First-principles data

InN (indium mononitride), (11-20) surface, 8.8 Å film
functional: PBE
electron affinity χ: 4.9 eV
experiment: InN (P63mc): electron affinity 5.8 eV (approximate value)

SnMg₂S₃ (10-10) surface [P-3m1], 16.4 Å film
functional: r2SCAN+D3(BJ)
electron affinity χ: 2.9 eV

ZrSSe [P-3m1], sheet, 1 layer
functional: PBE+D3(BJ)
remark: doubtful
electron affinity χ: 5.6 eV

galena (lead monosulfide) [Fm-3m], (110) surface, 4.2 Å film
functional: PBE
electron affinity χ: 3.0 eV
experiment: PbS (Fm-3m): electron affinity 4.6 eV (300 K)

Pb₃SSeTe (11-20) surface [P3m1], 8.6 Å film
functional: r2SCAN
electron affinity χ: 3.5 eV

BiSnSbTe₄ [C2/m], ultrathin sheet, 2 layers
functional: rev-vdW-DF2
electron affinity χ: 4.6 eV

keatite (silicon(IV) oxide) [P4₃2₁2], (001) surface, 9.1 Å film
functional: WC
electron affinity χ: 4.6 eV
experiment: SiO2 (phase not stated): electron affinity 0.9 eV

PtP₂SnSe₆ [C2], ultrathin sheet, 2 layers
functional: r2SCAN
electron affinity χ: 4.6 eV

B1 baria (110) surface, 11.7 Å film
functional: HSE06@PBE
electron affinity χ: 1.0 eV
experiment: BaO (Fm-3m): electron affinity 1.3 eV

Bi₅AlGa₄ (100) surface [Imm2], 9.0 Å film
functional: PBE
electron affinity χ: 3.9 eV

HgCd₄Te₅ (11-20) surface [R3m], 6.9 Å film
functional: PW91
electron affinity χ: 3.5 eV

CdPbTe₂ (11-20) surface [R-3m], 6.7 Å film
functional: PBEsol
electron affinity χ: 4.5 eV

Hg₂CdTe₃ (010) surface [Imm2], 20.7 Å film
functional: AM05
electron affinity χ: 4.3 eV

BiSb₅Te₉ [Cm], ultrathin sheet, 2 layers
functional: PBE+D4
electron affinity χ: 4.4 eV

Si2N2O [Cmc21], (010) surface, 11.0 Å film
functional: PBEsol+D3(BJ)
electron affinity χ: 3.5 eV

β-carborundum (110) surface, 15.5 Å film, hydrogen-capped
functional: PBE
electron affinity χ: 3.4 eV

Cu2WP2Cl2 [Fmm2], sheet, 1 layer
functional: PBE+D3(BJ)
remark: doubtful
electron affinity χ: 3.8 eV

B3As2Sb [P3m1], (11-20) surface, 3.5 Å film
functional: WC
electron affinity χ: 3.9 eV

GeSiO₄ (010) surface [P2₁/c], 8.6 Å film
functional: LDA
electron affinity χ: 5.8 eV

Si2CGe [Cm], (010) surface, 3.5 Å film
functional: PBE
electron affinity χ: 3.9 eV

CdMgAsCl (11-20) surface [P3m1], 4.4 Å film
functional: r2SCAN
electron affinity χ: 3.9 eV

γ-indium(II) selenide [R3m], ultrathin sheet, 1 layer
functional: PBE+D3
electron affinity χ: 4.4 eV
experiment: InSe (layered, R3m): electron affinity 4.45 eV (few layers)

hexagonal diamond elemental silicon (0001) surface [P6₃/mmc], 15.9 Å film, hydrogen-capped
functional: SCAN
electron affinity χ: 3.8 eV

CrF₃ (chromic fluoride) [R-3c], (10-10) surface, 7.1 Å film
functional: PBEsol
electron affinity χ: 5.8 eV